Calculated properties

compound	symmetry	system	method	result	experiment
half-Heusler HfPtGe	#216	-	PET-OMat-S+D3(BJ) (machine-learned potential)	Voigt–Reuss–Hill shear modulus 59.72 GPa; Young's modulus E in the Hill approximation 160.4 GPa; elastic tensor component C$_{11}$ 227.2 GPa; elastic tensor component C$_{12}$ 141.4 GPa; elastic tensor component C$_{44}$ 74.58 GPa; ν$_H$ 0.343	-
elemental silver (Ag)	#166	+1.5% uniaxial strain parallel to [1$\bar{1}$00]	PET-OMAD-S (machine-learned potential)	atomic volume 16.7 Å³ per atom	unstrained Ag (Fm-3m): volume = 17.05 Å³/atom (293 K, diffraction)